First-principles data

At the rMS-RPBEl level, MoYGe (No. 129) shows a net magnetic moment μ of 0.09 μB/atom.
According to PBEsol, RhRuBa2Ge2 (No. 115) (-0.5% uniaxial deformation along [100]) has a lattice parameter c of 8.340 Å, a density of 6.771 g/cc, a ⟨d_NN⟩ of 2.744 Å, a smallest first-neighbour distance of ruthenium of 2.460 Å, a maximum first-shell Ru–neighbour separation r_max of 2.467 Å and a mean transverse normal strain of 0.280 %.
According to HSE06, L12 Fe3Ge (-3% strain along the [111] axis, no transverse cell relaxation) has a calculated bandgap of 0.00 eV.
At the PET-OMAD-S (machine-learned potential) level, AlGa2NP2 (No. 119) shows a lowest zone-centre optic mode frequency (negative when imaginary) of 108.3 1/cm.
According to optPBE-vdW, CuAlSeS (Pm) has a mean atomic volume of 25.4 Å3/atom.
According to r2SCAN, Y3InN (Pm-3m) (+2.25% biaxial strain in the (001) plane, other dimensions held) has a ⟨d_NN⟩ of 2.634 Å, a smallest first-neighbour distance of yttrium of 2.405 Å and a maximum first-shell Y–neighbour separation r_max of 2.459 Å.
According to HSE06, AcAgOSe (P4/nmm) (remark: without LO-TO splitting) has a highest phonon wavenumber at q = 0 (without LO–TO splitting) of 428 1/cm.
According to r2SCAN, Al3PdIr2 (No. 123) has a product of resistivity and electron mean free path along the c direction of 13.78 10⁻¹⁶ Ω m².
According to MACE-MPA-0 (machine-learned potential), RhLa2C (No. 71) has an incompressibility of 58 GPa.
According to r2SCAN, MgMnCo4Au2N2 (I4/mmm) has a lowest zone-centre optic mode frequency (negative when imaginary) of 76.25 1/cm.
According to r2SCAN, KB2SbO6 (No. 148) (remark: doubtful) has an orientationally averaged effective hole mass (harmonic average) of 3.163 m_e.
According to r2SCAN, ordered Mg0.25Zn0.75S0.25Se0.75 (No. 156) (remark: without LO-TO splitting) has a highest phonon wavenumber at q = 0 (without LO–TO splitting) of 339 1/cm.
At the rMGGAC level, Al2GaN3 (No. 44) (+0.75% uniaxial deformation along [001]) (remark: doubtful: the run may have ended in a false, metastable or unconverged electronic or spin state) shows a calculated bandgap of 3.99 eV. Measurements on Al2GaN3 (alloy, P63mc) find a band gap of 4.87 eV (film, optical transmittance and reflectance).
According to LDA, MgCdHf2O6 (Amm2) (remark: doubtful: it includes the strain energy of another functional's geometry) has a CdHfO3–MgHfO3 mixing energy (Cmcm endmembers as reference) of 6.467 meV/atom.
At the r2SCAN level, ordered Ba1.25Sr0.75Au (No. 8) shows a density of 5.064 g/cc, a ⟨d_NN⟩ of 3.186 Å, a unit-cell edge length a of 16.20 Å, a unit cell dimension b of 9.358 Å, a lattice parameter c of 7.513 Å and an angle β between the conventional lattice vectors a and c of 90.12 deg.
At the AM05 level, HfFeGa5 (P4/mmm) shows a near-Fermi-level density of states (DOS, window half-width ≈ 0.2 eV) of 0.382 states/eV per atom.